[MVS] rhombohedral VNiLa2O6 [R-3, no. 148], pressure: 4.5 GPa: magnetization M = 0.10 μ_B/atom
[PET-MAD-S 1.6 (machine-learned potential)] monoclinic Al2GaIn5N4Sb4 [Pm, no. 6]: formation energy from the elements = 0.01 eV/atom
[EAM (force field)] FeNi9Cu2 [P4/mmm], -1.2% uniaxial strain along [001]: energy difference ΔE with respect to the unstrained lattice = 0.567 meV/atom, σ (uniaxial, tension positive) = -1.330 GPa
[DD-RSH-CAM] monoclinic Hf2Al2O7 [C2/m, no. 12]: calculated direct band gap = 7.045 eV
[SOGGA] cubic Pt3Nb [Pm-3m, no. 221], -1.5% strain applied along the [001] axis: cell volume per atom = 15.2 Å3/atom [measured: unstrained Pt3Nb (P21/m): volume = 15.35 Å³/atom (diffraction)]
[r²SCAN] orthorhombic PtCoRuV [Pmmm, no. 47]: formation energy from the elements = -0.27 eV/atom
[evGW0@r2SCAN] tetragonal AlInSe2 [I-42d, no. 122]: calculated direct band gap = 2.734 eV
[HSE06] tetragonal VTl2I5Br [I4mm, no. 107], constrained to the Cs2VI5Br lattice: magnetization M = 0.11 μ_B/atom
[B3LYP] MgHg2Se3 [Cc]: cell volume per atom = 29.8 Å3/atom
[SevenNet-0 (machine-learned potential)] orthorhombic AlW8 [Immm, no. 71]: bulk elastic modulus = 287 GPa
[PET-OMAD-S (machine-learned potential)] rhombohedral Al2Ga3P3As2 [R3m, no. 160]: lowest q = 0 optical phonon frequency ν_opt (minus sign if imaginary) = 48.83 cm^-1
[rVV10] C8H20Cu2I2N4S4 [P-1], +0.75% biaxial strain in the (010) plane (remark: doubtful: the cell isn't fully relaxed): cell volume per atom = 12.3 Å3/atom [measured: unstrained C8H20Cu2I2N4S4 (P-1): volume = 12.75 Å³/atom (296 K, diffraction)]